Compound  Space group  System  Functional  Result  experimental value
hexagonal chromium disilicide  -  -1% biaxial strain in the (0001) plane  DD-r2SCANH  computed bandgap 0.8 eV  unstrained CrSi2 (P6222): band gap = 0.35 eV
YPt3P  I4mm  -  WC  electronic density of states near the Fermi level (within about 0.2 eV) 0.374 states/eV per atom  -
monoclinic Mg2BN2I  No. 15  -  PBEsol+SOC  E_form -1.0 eV per atom  -
cubic ordered Mg0.75Zn0.25Se  No. 215  -  DD-RSH-CAM  computed minimum direct energy gap 3.937 eV  -